Calculated properties

Formula; Space group; Case; Functional; Remark; ε_s; experiment
Zr3Ge3N8; R-3m; -; PBEsol; -; 32.5; -
RaAs2O6; P-31m; -; r2SCAN; -; 10.2; -
fergusonite lanthanum niobate; -; +2% (010) biaxial strain, out-of-plane dimension fixed; PBEsol; -; 27.1; unstrained LaNbO4 (C2/c): static permittivity = 19.3 (microwave dielectric ceramic)
Cs2NaTlF6; Fm-3m; -; GAM; -; 8.2; -
SrSb2SnO6; R3; -; r2SCAN; doubtful; 7.1; -
InGaAl3P5; Imm2; -0.5% biaxial strain in the (001) plane; PBEsol; -; 11.5; -
AlGa3TiO8; Cm; -; PBEsol; -; 33.2; -
ScLuO3; P-6m2; -; r2SCAN; -; 11.8; -
LiTaO2; P63/mmc; -; r2SCAN+D3(BJ); -; 13.5; -
ZrGe2O6; P-31m; [11-20]–[0001] shear strain: +6.75%; PBEsol; -; 27.0; -
NaZnP; P63/mmc; -; PBEsol; doubtful; 15.5; -
GaAl3BP5; R3m; +2% (0001) biaxial strain; r2SCAN; doubtful; 10.7; -
LiNaZnS2; C2/c; -; r2SCAN; -; 6.8; -
CaSnSi2O7; C2; -; PBEsol; -; 9.7; -
InAl3P3As; Pmm2; at 3 GPa; PBEsol; -; 11.2; -
half-Heusler HfRhSb; -; -; LDA; -; 21.3; -
NaInH4; Cmcm; -; r2SCAN; -; 7.6; -
ordered Ba0.5Sr0.5MoO4; Pm; -; PBEsol; -; 12.6; Ba0.5Sr0.5MoO4 (alloy, I41/a): static permittivity = 10.58 (95% dense, 295 K, dielectric measurement at 5 MHz)
SrGaAlS4; P4/nbm; -; PBEsol; -; 9.2; -
LaYO4; P1; +4.5% (010) biaxial strain; r2SCAN; -; 17.8; -
CsClF6; R-3m; +2% uniaxial strain along [11-20]; r2SCAN; -; 7.7; -
Li2CuAsS4; I-42m; -; PBEsol; doubtful; 10.1; -
BaCaTi2O6; R3; -; PBEsol; -; 17.9; -
ordered BeCd0.5Hg0.5Se2; I-4; -; r2SCAN; -; 11.9; -
FrAgCu2TeSe; Cm; 1/1 SL; PBEsol; -; 7.7; -
α-germanium(IV) nitride; -; +1.2% strain applied along the [11-20] axis; PBEsol; -; 10.0; Ge3N4 (phase not stated): static permittivity = 6.5 (film)
ordered Zn0.5Cd0.5SnO3; R3; -; r2SCAN+D3(BJ); -; 14.7; -
bismuth niobate; Cm; -; r2SCAN; -; 18.7; BiNbO4 (Pnna): static permittivity = 41 (ceramic, sintered at 920 C with ZnO-B2O3 aid, microwave frequency)
ordered Cd0.5Mg0.5Se0.25S0.75; C2; -; PBEsol; -; 8.2; -
YGaAl3N5; Imm2; +0.5% (100) biaxial strain; r2SCAN; -; 10.3; -
zinc-blende strontia; -; -; PBEsol; -; 7.0; SrO (Fm-3m): static permittivity = 13.3 (273 K, at 2 MHz)
SrHfO3; Cmcm; -1% biaxial strain in the (001) plane; r2SCAN; -; 34.8; unstrained SrHfO3 (Pnma): static permittivity = 31 (ceramic, at 1 MHz)